First-principles data

Within DFT-PBE, ZrTiPd2Sn2 in P-4m2 (at p = 2 GPa) is found to have a calculated smallest direct gap of 0.484 eV. Ca4IBr7 in Cm was studied in AM05, where its calculated smallest direct gap equals 3.967 eV. Within DFT-HSE06, Sc2AlGa3N6 in P2/m is found to have a calculated smallest direct gap of 2.632 eV. Within optB86b-vdW, Pb2BiNbO6 in Amm2 (ε_biax = -1% in the (010) plane) is found to have a calculated smallest direct gap of 1.977 eV. InAlP2 in P-4m2 was studied in HSE06@PBE, where its calculated smallest direct gap equals 2.311 eV. As measured, Al0.5In0.5P (alloy, F-43m) has a smallest direct gap of 2.69 eV (film, 5 K). Within DFT-PBE, GeO2 (germanium(IV) oxide) in C2/c is found to have a calculated smallest direct gap of 3.391 eV. Experiment gives GeO2 (rutile, P42/mnm) a band gap of 4.68 eV. GeSi3O8 in Immm (-1.5% biaxial strain in the (010) plane) was studied in DFT-PBEsol, where its calculated smallest direct gap equals 4.270 eV. YScSi2O7 in C2 (+3.6% shear deformation between [010] and [100]) was studied in GW (G0W0 from PBE), where its calculated smallest direct gap equals 7.596 eV.